trigonal ordered GaTe0.125Se0.5S0.375 (P3m1, #156) by rev-vdW-DF2 => volume 24.4 Å³/atom
trigonal zinc sulfide ZnS (P3m1, #156) by r²SCAN => volume 19.6 Å³/atom; vs measured: ZnS (4-layer polytype, P63mc): volume 19.81 Å³/atom (diffraction)
cubic Ti-Ir-Cu compound TiIrCu4 (F-43m, #216), +2.4% biaxial strain parallel to (001) by r2SCAN+rVV10+SOC => volume 12.6 Å³/atom
monoclinic SnZnCu2S3Se (Cc, #9), +3% biaxial strain parallel to (001) by GGA-PBEsol => volume 20.9 Å³/atom
triclinic CH3F2NOS (P-1, #2) by HSE06+D3 => lattice constant a 5.142 Å, lattice constant b 6.263 Å, lattice constant c 6.991 Å, density 1.853 g/cm³, mean distance to the nearest neighbour 1.302 Å, shortest distance from N to its first shell of neighbours 1.446 Å; vs measured: a = 5.22, b = 6.383, c = 7.041 Å (single crystal, 140 K, single-crystal X-ray diffraction, on the paper's own axes)
trigonal strontium niobium selenide SrNb2Se6 (P-31m, #162) by SevenNet-l3i5+D3(BJ) (machine-learned potential) => shear modulus (Hill average) 7.91 GPa, Young's modulus (Hill average) 22.35 GPa, elastic constant C11 64.91 GPa, elastic constant C12 46.55 GPa, elastic constant C13 31.84 GPa, elastic constant C33 46.54 GPa
orthorhombic Au-Zn-Ga compound Au6ZnGa (Cmmm, #65) by GGA-PBEsol => volume 16.6 Å³/atom
monoclinic C4H6Se4 (P21/c, #14) by rVV10 => volume 13.2 Å³/atom
monoclinic VRbS2O8 (C2/m, #12), at the lattice parameters of KVS2O8 by GGA-PBEsol => net moment 0.17 μB/atom
tetragonal La-Co-Sn compound La5CoSn (P4/mmm, #123), -1.2% biaxial strain parallel to (001) by MACE-MPA-0 (machine-learned potential) => volume 29.1 Å³/atom
hexagonal scandium manganese germanide ScMnGe (P-62m, #189) by r²SCAN => net moment 1.18 μB/atom
orthorhombic beryllium carbide Be2C3 (Pnnm, #58) by MACE-MPA-0 (machine-learned potential) (remark: doubtful: it relaxed to a cell whose proportions differ from the given one's by over 8%) => bulk modulus 136 GPa
Mg2Zn4Se5S (P1) by PET-OMat-S (machine-learned potential) => bulk modulus 53 GPa
rhombohedral lithium lutetium telluride LiLuTe2 (R-3m, #166) by PBEsol+SOC => computed smallest direct gap 1.808 eV
tetragonal sodium lanthanum titanium oxide NaLaTi2O6 (P4/mmm, #123) by GGA-PBEsol => energy of formation -3.15 eV/atom
CoNi2Al3 (P-3m1) by GGA-PBEsol => density of states within about 0.2 eV of the Fermi level 0.650 states/eV per atom, shear modulus (Hill average) 69.00 GPa, Young's modulus (Hill average) 183.4 GPa, elastic constant C11 323.6 GPa, elastic constant C12 125.7 GPa, elastic constant C13 88.04 GPa
triclinic C8H7BrS2 (P-1, #2) by r2SCAN+D3(BJ)-ATM => lowest optical phonon at the zone centre (negative if imaginary) 24.29 cm⁻¹, mean electronic relative permittivity 3.581, long-wavelength refractive index (mean over directions) 1.892
tetragonal Zr4N2O5 (I4cm, #108), +2% biaxial strain parallel to (110) by HSE => computed smallest direct gap 3.787 eV
orthorhombic vanadium telluride VTe3 (Cmcm, #63), under 1 GPa by rev-vdW-DF2 => density of states within about 0.2 eV of the Fermi level 0.529 states/eV per atom
orthorhombic Ta-W-Mo compound Ta3W2Mo3 (Imm2, #44), +0.5% biaxial strain parallel to (010) by r²SCAN => computed band gap 0.00 eV
cubic nickel gold nitride Ni3AuN (Pm-3m, #221) by SevenNet-0 (machine-learned potential) => energy of formation 0.03 eV/atom
trigonal ordered Cs0.5Rb0.5Te0.5Se0.5 (P3m1, #156) by HSE => volume 47.1 Å³/atom
tetragonal silver cadmium aluminum selenide AgCd2AlSe4 (I-42m, #121) by GGA-PBEsol => energy of formation -0.57 eV/atom
orthorhombic lead niobium oxide PbNb2O6 (Pmma, #51), at the lattice parameters of BaNb2O6 by GGA-PBEsol => onset of strong absorption (10 per μm) 2.846 eV, reflectance at 589 nm 23.80 %, refractive index at 589 nm 2.905, extinction coefficient at 589 nm 0.000, refractive index at 193 nm 1.482, extinction coefficient at 193 nm 1.417; vs measured: unstrained PbNb2O6 (phase not stated): refractive index 2.43 (at 671 nm, middle principal value)
tetragonal CdCuAgSiTe4 (I-4, #82), +1.6% biaxial strain parallel to (001) by LDA => energy relative to the unstrained cell 2.455 meV/atom, mean in-plane stress, positive in tension 0.878 GPa
monoclinic ordered In0.8Al0.2P0.6Sb0.2As0.2 (Cc, #9), P1-ordered, unlike-pair fraction 100% by GGA-PBEsol => volume 26.5 Å³/atom
HfTaO4 (P4/nmm) by r²SCAN => energy of formation -3.18 eV/atom
Li2CdSiS2Se2 (Cc), +0.75% biaxial strain in the (001) plane by HSE => computed band gap 2.99 eV
cubic Ga-Fe compound GaFe (Pm-3m, #221) by PBEsol+DMFT => computed band gap 0.00 eV
rhombohedral ordered Cd0.25Zn0.75Se0.75Te0.25 (R3m, #160) by MACE-MPA-0 (machine-learned potential) => bulk modulus 48 GPa
trigonal SnTa2S4Se2 (P3m1, #156), -1.2% biaxial strain parallel to (0001) by rev-vdW-DF2 => volume 21.2 Å³/atom
monoclinic AuAsS4 (C2/c, #15) by GGA-PBEsol => computed band gap 0.85 eV